How well do first-principles methods describe β-TeI?

### Density
| source | value | notes |
|---|---|---|
| r²SCAN+rVV10 | 5.46 g/cm³ | calculated |
| optB86b-vdW | 5.53 g/cm³ | calculated |
| r²SCAN+D4 | 5.32 g/cm³ | calculated |
| r²SCAN+D3(BJ) | 5.391 g/cm³ | calculated |
| rev-vdW-DF2 | 5.5 g/cm³ | calculated |
| experiment | 5.56 g/cm³ | β, single crystal |

### Volume
| source | value | notes |
|---|---|---|
| r²SCAN+D4 | 39.72 Å³/atom | calculated |
| r²SCAN+rVV10 | 38.73 Å³/atom | calculated |
| optB86b-vdW | 38.22 Å³/atom | calculated |
| r²SCAN+D3(BJ) | 39.19 Å³/atom | calculated |
| PET-MAD-S 1.6+D3(BJ) (machine-learned potential) | 38.58 Å³/atom | calculated |
| rVV10 | 39.53 Å³/atom | calculated |
| rev-vdW-DF2 | 38.44 Å³/atom | calculated |
| DFT-LDA | 35.48 Å³/atom | calculated |
| experiment | 37.97 Å³/atom | diffraction |

### Band gap
| source | value | notes |
|---|---|---|
| derived from G0W0 from r²SCAN | 1.41 eV | calculated |
| rev-vdW-DF2 | 0.59 eV | calculated |
| vdW-DF3-opt1 | 0.66 eV | calculated |
| DFT-LDA | 0.40 eV | calculated |
| HSE06+D3(BJ) | 1.35 eV | calculated |
| r²SCAN+D4 | 0.96 eV | calculated |
| optB86b-vdW | 0.54 eV | calculated |
| HISS | 1.61 eV | calculated |
| r²SCAN+rVV10 | 0.91 eV | calculated |
| rVV10 | 0.47 eV | calculated |
| HSE06 hybrid DFT | 1.33 eV | calculated |
| GW (G0W0 from r²SCAN) | 1.40 eV | calculated |
| DD-r²SCANH with spin-orbit coupling | 1.04 eV | calculated |
| revTPSS | 0.80 eV | calculated |
| experiment | 0.78 eV | β, single crystal, thermal gap from conductivity, electrical conductivity vs temperature |